First-principles data

wurtzite AlAs, +2.4% axial strain in the [0001] direction
functional: RS-DDH
calculated minimum vertical band gap: 2.400 eV
measured: unstrained AlAs (phase not stated): smallest direct gap 3.13 eV (4 K)

B2PAs [#26]
functional: MN12-SX
calculated minimum vertical band gap: 1.681 eV

Hg2CdSeTe2 [#8]
functional: HSE06
calculated minimum vertical band gap: 0.293 eV

wurtzite GaN [#186], +1% isotropic strain within the (11-20) plane
functional: GLLB-SC
calculated minimum vertical band gap: 2.986 eV
measured: unstrained GaN (wurtzite, P63mc): band gap 3.5 eV

Cd2Hg2SeTe3 [#160]
functional: PBEsol0+SOC
calculated minimum vertical band gap: 0.494 eV

Al3BAs4 [Amm2], on the lattice of Al3BP4
functional: LDA
calculated minimum vertical band gap: 0.632 eV

Y4GaN5 [Immm]
functional: HSE06
calculated minimum vertical band gap: 1.960 eV

Ga2AlP2As [Imm2], +1% biaxial strain in the (010) plane
functional: mTASK
calculated minimum vertical band gap: 2.974 eV

BiGaO2S [P4mm]
functional: DD-RSH-CAM
calculated minimum vertical band gap: 3.841 eV

CsYS2 [#160]
functional: HSE06
calculated minimum vertical band gap: 3.809 eV

Bi2Se2IBr [#6], +1.6% axial strain in the [001] direction
functional: HSE06+D3
calculated minimum vertical band gap: 2.225 eV
strain energy per atom: 0.782 meV per atom
uniaxial stress σ (positive in tension): 0.466 GPa

β-Ga2O3 [C2/m], -2.4% uniaxial strain along [100]
functional: PBE0
calculated minimum vertical band gap: 4.904 eV
measured: unstrained Ga2O3 (β, C2/m): smallest direct gap 4.9 eV (ARPES)

Cs3RbCu2P2 [#6], under biaxial strain of -3.6% in the (100) plane, other dimensions fixed
functional: HSE06
calculated minimum vertical band gap: 1.691 eV

ScInAl2N4 [C2/m], +1.6% biaxial strain in the (100) plane
functional: DD-PBE0
calculated minimum vertical band gap: 3.146 eV

BaZrO3 [#148]
functional: DD-r2SCANH
calculated minimum vertical band gap: 7.041 eV
measured: BaZrO3 (cubic perovskite, Pm-3m): smallest direct gap 4.89 eV (UV-visible transmittance)

Sc6AlN7 [Immm], -1.6% biaxial strain in the (001) plane
functional: HSE12s
calculated minimum vertical band gap: 1.529 eV
strain energy per atom: 9.604 meV per atom
direction-averaged in-plane stress σip (positive for tension): -9.083 GPa

Fr2CuAgTiSe4 [#21], fixed Fr2CuAgTiTe4 cell
functional: PBEsol
calculated minimum vertical band gap: 1.621 eV

Na2InNbO4 [#121]
functional: PBEsol
calculated minimum vertical band gap: 2.899 eV

CdInPS [R3m], -1.2% uniaxial strain along [0001]
functional: HSE06
calculated minimum vertical band gap: 1.619 eV

RbCu3TeSe [#156]
functional: DD-PBE0
calculated minimum vertical band gap: 2.947 eV

Al2CO [#115]
functional: RS-DDH
calculated minimum vertical band gap: 2.581 eV

LiTaRuGe [F-43m], on the lattice of LiTaRuSn
functional: WC
calculated minimum vertical band gap: 1.507 eV

Ca2AsP7 [#1]
functional: GW (G0W0@PBE)
calculated minimum vertical band gap: 1.391 eV

YAuS2 [#166]
functional: DSH
calculated minimum vertical band gap: 4.101 eV